Simulation summary

At the GW (G0W0@r²SCAN) level, CsSnI3 [Cmcm] shows a calculated lowest direct band-gap energy E_dir of 3.023 eV.

According to HSE06, Pt5AlGe [P4/mmm] has an E_form of -0.7 eV per atom.

According to r2SCAN, orthorhombic Al₄Zr₃ [Immm] has an E_form of -0.5 eV per atom.

At the HSE06 level, rhombohedral CCdN₂ [R3̄m] (biaxially strained by -1.6% in the (0001) plane) shows a mean atomic volume of 13 Å³ per atom. When unstrained CCdN2 (R-3m) is measured, the volume is 13.10 Å³/atom (diffraction).

At the HISS level, triclinic C₁₂H₁₂Cl₄N₂Ni [P1̄] shows an electron effective mass m* of 1.08 m0.

According to PBEsol, monoclinic Ag₂Ba₂S₅U [C2/m] has a mean bond length between the Ag site and its 4 nearest neighbours of 2.501 Å.

At the PET-OMat-S (machine-learned potential) level, monoclinic CLaMn₂Si₂Y [Cm] (remark: without LO-TO splitting) shows a top zone-centre optical mode of 751 cm⁻¹.

According to rVV10, monoclinic C₂₈H₂₀N₂O₂S₂ [P2₁/c] (under 0.5 GPa) has a mean atomic volume of 10 Å³ per atom. As measured, C28H20N2O2S2 (P21/c) at ambient pressure has a volume of 10.08 Å³/atom (123 K, diffraction).

According to r²SCAN+D3(BJ), monoclinic MoS₅Se₃W₂Zr [Pm] (ε_[100] = +0.5%, uniaxial) has a longest Zr–X distance (X = first-shell neighbor) of 2.691 Å and an average Poisson strain of -0.091 %.

According to optB88-vdW, trigonal Nb₂SeTe₅Zr [P3m1] (biaxially strained by +2.4% in the (0001) plane) has a DOS within ~0.2 eV of EF of 0.714 states/eV per atom.

At the HSE06 level, rhombohedral BaLa₂N₂O₂Sr [R3m] (R3m ordered phase, 40% dissimilar pairs) shows a lattice parameter a of 3.749 Å, a unit-cell parameter c of 37.19 Å, a density ρ of 6.192 g/cm³ and a mean nearest-neighbour distance of 2.571 Å.

At the HSEsol level, trigonal CoH₆RbZn [P312] shows a calculated band gap of 3.2 eV.

At the r2SCAN level, orthorhombic SbTa₅ [Cmmm] (under 0.5 GPa) shows a mean atomic volume of 18 Å³ per atom.

According to r2SCAN, Hf3GeO [Cmcm] (+2.4% uniaxial strain along [100], other dimensions held) has a R(589 nm) of 50.20 %, a n at 589 nm of 3.085, an extinction coefficient k at 589 nm of 2.844, a n at 193 nm of 1.892 and an extinction coefficient k at 193 nm of 1.881.

At the r2SCAN level, tetragonal Li₄Zn₅ [I4/mmm] shows a DOS within ~0.2 eV of EF of 0.260 states/eV per atom.

At the SevenNet-0 (machine-learned potential) level, tetragonal Al₅CoNi₄ [P4/mmm] shows a lowest zone-center optical phonon frequency (negative if imaginary) of 73.91 cm⁻¹.